DFT results

Q: What does DFT-PBEsol give for AgCr$_{4}$MnSe$_{8}$ in F$\bar{4}$3m, No. 216 (-1.6% (001) biaxial strain)?
A: The volume is 20 Å³ per atom.

Task: estimate the SevenNet-0 (machine-learned potential) result for Mo$_{3}$V in Fm$\bar{3}$m, No. 225 (under 7.5 GPa).
Answer: volume 15 Å³ per atom

Task: estimate the DFT-PBEsol result for PdRu6Sn4 in P3m1 (at 3 GPa).
Answer: volume 16 Å³ per atom

Q: What does r²SCAN+D3(BJ) give for CdI$_{3}$Li in C2/m, No. 12 (under uniaxial strain of +0.8% in the [100] direction)?
A: The volume is 37 Å³ per atom.

Task: estimate the SevenNet-0 (machine-learned potential) result for MgSnO3 in Cmcm.
Answer: volume 11 Å³ per atom

Q: What does DFT-PBEsol give for CdPb$_{2}$S$_{4}$Sn in I4/mmm, No. 139?
A: The volume is 24 Å³ per atom.

Task: estimate the DFT (r2SCAN) result for Ni3In in P63/mmc (at 8 GPa).
Answer: volume 12 Å³ per atom

Q: What does HSEsol give for Ag$_{4}$LiSc$_{5}$ in P4/mmm, No. 123?
A: The volume is 20 Å³ per atom.

Q: What does GAM give for rock-salt indium(III) phosphide in Fm$\bar{3}$m, No. 225 (under uniaxial strain of +0.8% in the [110] direction)?
A: The volume is 22 Å³ per atom.
As measured, unstrained InP (F-43m) has a volume of 25.27 Å³/atom (diffraction).

Task: estimate the DFT (r2SCAN) result for HfU$_{2}$ in P6/mmm, No. 191.
Answer: volume 20 Å³ per atom

Task: estimate the r²SCAN+rVV10 result for C$_{6}$H$_{7}$NO$_{3}$ in P2$_{1}$/m, No. 11 (under 1.5 GPa).
Answer: volume 8 Å³ per atom
In the lab, C6H7NO3 (P21/m) at ambient pressure shows a volume of 9.54 Å³/atom (200 K, diffraction).

Task: estimate the rVV10 result for C$_{4}$H$_{15}$B$_{11}$Br$_{6}$Sn in P$\bar{1}$, No. 2.
Answer: volume 13 Å³ per atom